Calculations on CeNiO3 (R-3c) with PBEsol yield a formation energy from the elements of -2.25 eV/atom. Calculations on LaAlS2 (Pmn21) with mBEEF yield an electron effective mass m* of 1.43 m_e. Calculations on Cu3Sc3SiSe8 (P-4) with PET-OMAD-S (machine-learned potential) yield an average volume per atom of 23.8 Å³ per atom. With PET-OMat-S (machine-learned potential), we obtain for RbVOBr3Cl (P1) (remark: doubtful: it relaxed to a cell whose proportions differ from the given one's by over 8%) a Hill-averaged shear modulus GH of 2.93 GPa, a modulus of elasticity (Hill average) of 7.37 GPa, an ω_max(Γ) of the simulation cell of 1002 cm^-1, a ΔE_mix vs. C2 RbVOBr4 and C2 RbVOCl4 of -0.336 meV/atom, a Hill-averaged Poisson ratio of 0.257 and a longitudinal sound velocity vl (polycrystalline) of 1.714 km/s. With r2SCAN, we obtain for magnesium boron nitride (Mg3BN3) (P63/m) (at 3 gigapascals) an average volume per atom of 9.8 Å³ per atom. In the lab, Mg3BN3 (P63/mmc) at ambient pressure shows a volume of 12.46 Å³/atom (diffraction). With OFR2, we obtain for Ga2TeS (R3m) an average volume per atom of 21.4 Å³ per atom. Calculations on PtPd2 (P-3m1) with HSE06 yield a mean density of states in a window of roughly ±0.4 eV centred on EF of 1.245 states/eV per atom. Calculations on LaZnAl2Si (I4mm) with MACE-MPA-0 (machine-learned potential) yield a Hill-averaged shear modulus GH of 41.80 GPa, a modulus of elasticity (Hill average) of 107.8 GPa, a C11 of 131.6 GPa, a C12 of 57.54 GPa, a C13 of 64.50 GPa and a C33 of 130.4 GPa. Calculations on Cd4SSeTe2 (R-3m) (at 1.5 gigapascals) with r2SCAN yield a mean density of states in a window of roughly ±0.2 eV centred on EF of 0.208 states/eV per atom. With PBEsol, we obtain for Pd5Pt (Cmmm) a mean density of states in a window of roughly ±0.2 eV centred on EF of 2.019 states/eV per atom, a Hill-averaged shear modulus GH of 58.61 GPa, a modulus of elasticity (Hill average) of 161.4 GPa, a Hill-averaged Poisson ratio of 0.377, a longitudinal sound velocity vl (polycrystalline) of 4.643 km/s and a polycrystalline transverse sound velocity of 2.062 km/s. With PBEsol, we obtain for TaVNbRu (P4mm) (remark: without LO-TO splitting) a maximum zone-center phonon frequency (no LO-TO splitting) of 279 cm^-1. With DD-r2SCANH, we obtain for zinc-blende ZnTe ([001], [110] shear strain component = +1.5%) a computed band-gap energy of 2.44 eV. In the lab, unstrained ZnTe (F-43m) shows a band gap of 2.26 eV (298 K).